First-principles data

## cubic PtRuP in F-43m
r²SCAN results
unit cell dimension a: 5.573 Å
mass per unit volume: 12.55 g/cc
mean nearest-neighbour (NN) spacing: 2.413 Å
minimum first-shell coordination distance d_min of Pt: 2.413 Å
maximum first-shell bond length around platinum: 2.413 Å

## cubic AuScSr2O6 in Fm-3m, external pressure of 3 GPa
HSE results
unit cell dimension a: 7.974 Å
mass per unit volume: 6.723 g/cc
mean nearest-neighbour (NN) spacing: 2.133 Å
minimum first-shell coordination distance d_min of Sr: 2.819 Å
maximum first-shell bond length around strontium: 2.819 Å
volume change: -1.789 %

## In2Ga2AsSb3 in R-3m, -0.75% uniaxial strain along [0001]
r²SCAN results
unit cell dimension a: 4.080 Å
unit-cell parameter c: 40.93 Å
mass per unit volume: 6.831 g/cc
mean nearest-neighbour (NN) spacing: 2.833 Å
minimum first-shell coordination distance d_min of In: 2.830 Å
maximum first-shell bond length around indium: 3.098 Å

## LaCrO4 in I41/a, spins ferromagnetic
r²SCAN results
unit cell dimension a: 5.187 Å
unit-cell parameter c: 11.96 Å
mass per unit volume: 5.261 g/cc
mean nearest-neighbour (NN) spacing: 1.847 Å

## C10H14O4Pt in P-1
r²SCAN+rVV10 results
unit cell dimension a: 5.695 Å
lattice constant b: 6.781 Å
unit-cell parameter c: 7.898 Å
mass per unit volume: 2.503 g/cc
mean nearest-neighbour (NN) spacing: 1.173 Å
minimum first-shell coordination distance d_min of Pt: 1.984 Å
measured: a = 5.724, b = 7.075, c = 7.942 Å (single crystal, 200 K, single-crystal X-ray diffraction, on the paper's own axes)

## SrB2PtO6 in R-3
HSE results
unit cell dimension a: 4.856 Å
unit-cell parameter c: 16.90 Å
mass per unit volume: 5.778 g/cc
mean nearest-neighbour (NN) spacing: 1.552 Å
minimum first-shell coordination distance d_min of Pt: 2.000 Å
maximum first-shell bond length around platinum: 2.000 Å

## γ-Ti3O5 in C2/c, -2.4% uniaxial strain along [100]
r²SCAN results
unit cell dimension a: 9.861 Å
lattice constant b: 5.077 Å
unit-cell parameter c: 7.224 Å
mass per unit volume: 4.405 g/cc
mean nearest-neighbour (NN) spacing: 1.945 Å
minimum first-shell coordination distance d_min of Ti: 1.882 Å
measured: Ti3O5 (C2/c): a = 10.115, b = 5.074, c = 7.182 Å (on the paper's own axes); unstrained Ti3O5 (γ, monoclinic, C2/c): density = 4.35 g/cm³ (X-ray density)

## cubic TiKCs2F6 in Fm-3m, (111) biaxial strain, ε = -1.5%
r²SCAN results
unit cell dimension a: 9.059 Å
mass per unit volume: 4.173 g/cc
mean nearest-neighbour (NN) spacing: 2.278 Å
minimum first-shell coordination distance d_min of Ti: 1.981 Å
maximum first-shell bond length around titanium: 1.981 Å
out-of-plane strain normal to (111): 1.808 %
measured: unstrained TiKCs2F6 (cubic elpasolite, Fm-3m): a = 9.12 Å

## orthorhombic GaIn5P4Sb2 in Pmm2, (010) biaxial strain, ε = +0.8%
r²SCAN results
unit cell dimension a: 4.251 Å
lattice constant b: 4.309 Å
unit-cell parameter c: 18.28 Å
mass per unit volume: 5.013 g/cc
mean nearest-neighbour (NN) spacing: 2.603 Å
minimum first-shell coordination distance d_min of P: 2.462 Å

## Y4Ag3Zn in P4/mmm, +1% biaxial strain in the (001) plane
r²SCAN results
unit cell dimension a: 3.644 Å
unit-cell parameter c: 14.28 Å
mass per unit volume: 6.519 g/cc
mean nearest-neighbour (NN) spacing: 3.127 Å
minimum first-shell coordination distance d_min of Y: 3.101 Å
maximum first-shell bond length around yttrium: 3.644 Å

## hexagonal Ru2Ta in P6422, external pressure of 2 GPa
r²SCAN results
unit cell dimension a: 4.814 Å
unit-cell parameter c: 6.798 Å
mass per unit volume: 13.99 g/cc
mean nearest-neighbour (NN) spacing: 2.646 Å
minimum first-shell coordination distance d_min of Ta: 2.646 Å
maximum first-shell bond length around tantalum: 2.803 Å

## triclinic VSeSN3Cl2 in P-1
r²SCAN+rVV10 results
unit cell dimension a: 5.648 Å
lattice constant b: 6.992 Å
unit-cell parameter c: 7.723 Å
mass per unit volume: 3.091 g/cc
mean nearest-neighbour (NN) spacing: 1.810 Å

## Ge3Si2C in Cm, +2% biaxial strain in the (001) plane
r²SCAN results
unit cell dimension a: 12.52 Å
lattice constant b: 3.700 Å
unit-cell parameter c: 5.185 Å
mass per unit volume: 4.380 g/cc
mean nearest-neighbour (NN) spacing: 2.155 Å
minimum first-shell coordination distance d_min of C: 2.025 Å

## MgZn6Te7 in R3m
r²SCAN results
unit cell dimension a: 4.352 Å
unit-cell parameter c: 74.89 Å
mass per unit volume: 5.311 g/cc
mean nearest-neighbour (NN) spacing: 2.654 Å
minimum first-shell coordination distance d_min of Mg: 2.730 Å
maximum first-shell bond length around magnesium: 2.797 Å

## TiNbSi4 in F222, -1.2% uniaxial strain along [010]
r²SCAN results
unit cell dimension a: 4.804 Å
lattice constant b: 8.220 Å
unit-cell parameter c: 8.596 Å
mass per unit volume: 4.953 g/cc
mean nearest-neighbour (NN) spacing: 2.539 Å
minimum first-shell coordination distance d_min of Nb: 2.583 Å

## orthorhombic AgPtIr2Mo4 in Pmm2, (001) biaxial strain, ε = +1.5%
r²SCAN results
unit cell dimension a: 2.794 Å
lattice constant b: 4.542 Å
unit-cell parameter c: 9.728 Å
mass per unit volume: 14.41 g/cc
mean nearest-neighbour (NN) spacing: 2.767 Å
minimum first-shell coordination distance d_min of Mo: 2.737 Å

## monoclinic CrCo2CuO4 in C2/m, (001) biaxial strain, ε = +2.4%
GGA-PBEsol results
unit cell dimension a: 11.76 Å
lattice constant b: 2.916 Å
unit-cell parameter c: 4.829 Å
mass per unit volume: 6.065 g/cc
mean nearest-neighbour (NN) spacing: 1.907 Å
minimum first-shell coordination distance d_min of Cu: 1.910 Å

## monoclinic HfSc5N5 in C2/m, external pressure of 3 GPa
r²SCAN results
unit cell dimension a: 10.06 Å
lattice constant b: 4.479 Å
unit-cell parameter c: 6.347 Å
mass per unit volume: 5.796 g/cc
mean nearest-neighbour (NN) spacing: 2.202 Å
minimum first-shell coordination distance d_min of Hf: 2.230 Å

## monoclinic Pt3PdCo4 in Cm
GGA-PBEsol results
unit cell dimension a: 5.302 Å
lattice constant b: 8.025 Å
unit-cell parameter c: 5.020 Å
mass per unit volume: 14.95 g/cc
mean nearest-neighbour (NN) spacing: 2.466 Å
β angle of the conventional unit cell: 105.3 degrees

## BaPbTi2O6 in Amm2
GGA-PBEsol results
unit cell dimension a: 7.845 Å
lattice constant b: 5.620 Å
unit-cell parameter c: 5.673 Å
mass per unit volume: 7.121 g/cc
mean nearest-neighbour (NN) spacing: 2.031 Å
minimum first-shell coordination distance d_min of Ti: 1.859 Å

## CrAs2 in Pnn2
r²SCAN results
unit cell dimension a: 5.412 Å
lattice constant b: 6.354 Å
unit-cell parameter c: 3.095 Å
mass per unit volume: 6.299 g/cc
mean nearest-neighbour (NN) spacing: 2.457 Å
minimum first-shell coordination distance d_min of As: 2.440 Å

## Pt3Cu4 in R3m
r²SCAN results
unit cell dimension a: 2.697 Å
unit-cell parameter c: 44.71 Å
mass per unit volume: 14.84 g/cc
mean nearest-neighbour (NN) spacing: 2.579 Å
minimum first-shell coordination distance d_min of Cu: 2.503 Å
maximum first-shell bond length around copper: 2.697 Å

## CrNi3 in Pmmm, +0.5% biaxial strain in the (001) plane
GGA-PBEsol results
unit cell dimension a: 2.457 Å
lattice constant b: 3.532 Å
unit-cell parameter c: 4.853 Å
mass per unit volume: 8.993 g/cc
mean nearest-neighbour (NN) spacing: 2.415 Å
minimum first-shell coordination distance d_min of Ni: 2.405 Å

## monoclinic Mo2W2Se3Te5 in Cm, external pressure of 2 GPa
r²SCAN+rVV10 results
unit cell dimension a: 27.54 Å
lattice constant b: 3.429 Å
unit-cell parameter c: 5.936 Å
mass per unit volume: 8.701 g/cc
mean nearest-neighbour (NN) spacing: 2.606 Å
minimum first-shell coordination distance d_min of Mo: 2.542 Å